Computed values

CmAl4 [Imma] by r²SCAN => formation energy -0.33 eV/atom
monoclinic Pb₂S₂O₇ [Pm] by r²SCAN => magnetic moment 0.00 μB/atom
AcThSi4 [P6/mmm] by r²SCAN+rVV10 => volume 21.8 Å³/atom
tetragonal Hf₃GeO₈ [I-42m] by HSE06 => theoretical least direct gap 6.57 eV
cubic Sc₂MgO₄ [Fd-3m] by r²SCAN => volume 11.9 Å³/atom
CsRu2Se2 [I4/mmm] by PBE => volume 24.4 Å³/atom
rhombohedral Zn₂Au₄MnMg(11-20) surface [R-3m] by RPBE => adsorption energy of H by RPBE 0.17 eV, adsorption energy of CO by RPBE -0.55 eV, adsorption energy of H less that of CO by RPBE 0.71 eV
monoclinic Ca₂P₂S₆ [P2₁/c] by an estimate of Ce³⁺'s light (PBEsol ΔSCF and a learned potential's force constants) => estimated Stokes shift of Ce³⁺ 0.49 eV, estimated width of each of Ce³⁺'s two emission bands at 300 K 273 meV